Simulation summary

Formula	Space group	Case	Method	Remark	Result	measured
Al₂TaAsO₈	No. 65	-	HISS	-	theoretical smallest direct gap 4.100 eV; hole mass (harmonic mean over directions) 1.496 m_e; shear modulus (Hill average) 155.8 GPa; Young's modulus (Hill average) 389.1 GPa; Poisson's ratio (Hill average) 0.248; longitudinal speed of sound in a polycrystal 8.517 km/s	-
CaPdCuGa₂	No. 119	-	PET-OMat-S (machine-learned potential)	-	shear modulus (Hill average) 8.45 GPa; Young's modulus (Hill average) 24.36 GPa; elastic constant C11 103.0 GPa; elastic constant C12 35.72 GPa; elastic constant C13 73.79 GPa; elastic constant C33 83.81 GPa	-
FeCu₂Al₄	No. 139	-	HSE06	without LO-TO splitting	top optical phonon 384 cm-1	-
MgZn₂O₃	No. 156	under 20 GPa	SCAN+rVV10	-	theoretical smallest direct gap 1.907 eV	MgZn2O3 (alloy, P63mc): band gap 3.99 eV (film, optical transmission)
KMgSbCl₆	No. 149	-	r2SCAN	-	volume 29.7 Å³/atom	-
Cd7S4Se3	R3m	-	r2SCAN	-	volume 26.8 Å³/atom	-
tetragonal PbTiO3	P4mm	+0.75% shear strain between [001] and [100]	PBEsol	doubtful: two programs disagree under PBEsol	static permittivity 61.9	unstrained PbTiO3 (tetragonal perovskite, P4mm): static permittivity 200 (298 K)
Sr₂TlInBr₅Cl	No. 1	-	LDA	doubtful: it includes the strain energy of another functional's geometry	energy of formation -1.79 eV/atom	-